DFT results

Mn3N (P6322), -0.8% biaxial strain in the (10-10) plane by HSE06 → calculated band gap 0.00 eV
C4H3N3 (#7), +1.5% [001] uniaxial strain by HSE06+D3 → lattice constant a 5.648 Å, lattice constant b 3.797 Å, lattice constant c 10.30 Å, density 1.413 g/cm³, mean distance to the nearest neighbour 1.136 Å, shortest distance from H to its first shell of neighbours 1.026 Å; vs lab value: C4H3N3 (Pc): a = 5.723, b = 3.696, c = 10.244 Å (158 K, on the paper's own axes)